At the HSE06 level, monoclinic Ba4Se2IBr (P2/m, No. 10) shows a density of states N(E) averaged over approximately EF ± 0.4 eV of 0.417 states/eV per atom.

According to PBEsol, wolframite-type gallium niobate(010) surface (11.1 Å film) has an IP of 7.39 eV.

According to PBEsol, orthorhombic NiIn2(010) surface (Fddd, No. 70) (7.0 Å film) has a surface formation energy of 0.95 J/m².

At the r²SCAN level, the V_O⁰ defect (site 3 of 3) in tetragonal Sr2MnGe2O7 (P-421m, No. 113) (48-atom cell) shows a computed largest gap near EF of 1.953 eV and a computed highest occupied to lowest unoccupied eigenvalue gap of 1.953 eV. Experiment gives undoped Sr2MnGe2O7 (P-421m) a band gap of 3.5 eV (powder, diffuse reflectance).

At the r²SCAN level, tetragonal silver gallium selenide (P-4m2, No. 115) shows a lattice parameter a of 3.955 angstrom and a unit-cell parameter c of 6.350 angstrom.

At the LDA level, monoclinic MgPb3S3Se(010) surface (Cm, No. 8) (8.2 Å film) shows a CBM depth below vacuum of 3.55 eV.

According to r²SCAN, a neutral Be antisite on the Ag site in BeAgVO4 (I-4) (35-atom supercell) has a total magnetization of the cell of 1 μB and a maximum local spin moment of 0.212 μB.

According to PBEsol, As substituting for N (next to 3 Ca and 3 Zr) in Ca4Zr3TaN8 (R-3m) (1 in 16) has a density of states N(E) averaged over approximately EF ± 0.4 eV of 0.140 states/eV per atom.

At the r²SCAN level, monoclinic CsSiTe3 (Cc, No. 9) shows a lattice parameter a of 8.556 angstrom, a b-axis lattice constant of 14.15 angstrom and a unit-cell parameter c of 13.59 angstrom.

According to r²SCANh, monoclinic Ga3Al2As5 (Cm, No. 8) has a computed largest gap near EF of 2.010 eV and a computed highest occupied to lowest unoccupied eigenvalue gap of 2.010 eV. As measured, Al0.40Ga0.60As (alloy, F-43m) has a band gap of 1.92 eV (film, 296 K, band-edge photoluminescence peak energy, composition by AES).

According to SCAN+rVV10, monoclinic InGa4P4As(010) surface (Cm, No. 8) (7.9 Å film) has a CBM depth below vacuum of 4.06 eV.

At the PBEsol level, δ′-dititanium nitride shows a V/N of 12.3 Å³ per atom. Experimentally, it has a volume of 12.58 Å³/atom (diffraction).